Compound  Symmetry  Theory  Volume per atom [Å^3/atom]  lab value
CdHg4SSe4  I-4m2, #119  DFT (r2SCAN)  28.7  -
Ba8AuIn2  C2/m, #12  DFT (PBEsol)  41.6  -
Ni3CdO7  R-3, #148  hybrid DFT (HSE06)  11.3  -
ZrCoNi5Si6  Cmm2, #35  MACE-MPA-0 (machine-learned potential)  12.2  -
HfAgGe2  P4/nmm, #129  DFT (PBEsol)  17.3  -
InBP2  P3m1, #156  DFT (PBEsol)  17.7  -
GaBi2  I4/mmm, #139  MACE-MPA-0 (machine-learned potential)  27.5  -
Hf2TiTe6  P-31m, #162  rev-vdW-DF2  28.7  -
Gd3YSc4O12  Pm, #6  DFT (PBEsol)  12.2  -
CdPbAsSb  I212121  PET-MAD-S 1.6 (machine-learned potential)  33.0  -
Pb4GeTe5  I4  DFT (PBEsol)  32.1  -
GdRuSi  P4/nmm  DFT (PBEsol)  19.0  volume = 19.11 Å³/atom (diffraction)
Mn6Co5Ga  Cmmm, #65  PET-OMat-S (machine-learned potential)  12.1  -
Y4BS3  Cmmm  hybrid DFT (HSE06)  20.8  -
RuCo2CuAl4  I4/mmm  r2SCAN+rVV10  12.1  -
PtCuO2  R-3m  PET-MAD-S 1.6 (machine-learned potential)  11.0  -
Pd4Cu3In2  C2/m, #12  PET-MAD-S 1.6 (machine-learned potential)  14.9  -
VCu2  Immm, #71  BEEF-vdW  12.6  -
Ti2ZrMoSeS7  Cm, #8  rVV10  20.6  -
Zr3TiRh4  P4/mmm, #123  DFT (r2SCAN)  16.9  -
Cu4In4Se7S  Imm2, #44  DFT (PBEsol)  23.7  -
Ba5Bi2O2  C2/m  DFT (r2SCAN)  35.0  -
As2PS6  P-31m  r2SCAN+D3(BJ)  20.1  -
MgCdZnS3  Imm2, #44  hybrid DFT (HSE06)  22.6  -
Sc3RhCo2Ge3  Amm2, #38  r2SCAN+rVV10  15.4  -
V3CrMoAl  I4/mmm, #139  DFT (PBEsol)  13.4  -
Lu3Ni2PdPb3  P-62m  SevenNet-l3i5 (machine-learned potential)  21.1  -
Mg2Cd2S2TeSe  P4/mmm, #123  PET-MAD-S 1.6 (machine-learned potential)  22.1  -
Sn3S4Se2  C2/m  r2SCAN+D3(BJ)  24.2  -
Co3Ag2Cu2  R3m, #160  EAM (force field)  13.4  -
OsBiSe  P21/c, #14  hybrid DFT (HSE06)  20.9  -
Sr4SSe3  P2/c, #13  hybrid DFT (HSE06)  30.0  -